Calculations on Sn₂ZrS₆ in No. 12 with r²SCAN+D3(BJ) yield a theoretical band gap of 1.0 eV.
With GGA-PBEsol, we obtain for SnSi₄GeC₆ in No. 8 a theoretical band gap of 0.9 eV.
With HSE06@PBE, we obtain for Al₄GaInN₆ in No. 8 a theoretical band gap of 3.4 eV.
With r²SCAN, we obtain for a (111)-oriented film of Fe (about 7 Å thick) a theoretical band gap of 0.0 eV.
Calculations on MgLiN in No. 131 with GGA-PBEsol yield a theoretical band gap of 2.1 eV. Measurements on MgLiN (alloy, Fm-3m) find a band gap of 3.2 eV (photoacoustic spectroscopy).
With PW91, we obtain for Ga₂InAlS₆ in No. 146 a theoretical band gap of 0.7 eV.
With GGA-PBE, we obtain for the (010) face of Mg₂STe in No. 8 (4.3 Å film) a theoretical band gap of 3.0 eV.
With HSE03, we obtain for the (100) face of PdSeS in No. 29 (5.7 Å film) a theoretical band gap of 0.0 eV. Experiment gives bulk PdSeS (alloy, Pbca) a band gap of 0.65 eV.
Calculations on NaLi2N3C3O3 in Cm with GGA-PBEsol yield a theoretical band gap of 4.6 eV.
Calculations on the (11-20) surface of In2BPSb2 in P3m1 (6.3 Å film) with GGA-PBE yield a theoretical band gap of 0.0 eV.
With DFT-LDA, we obtain for HfCoNiSi2 in C2/m a theoretical band gap of 0.0 eV.
With r²SCAN+D3(BJ)-ATM, we obtain for the (100) face of ZrGa2-type Al₂Ti (9.8 Å film) a theoretical band gap of 0.0 eV.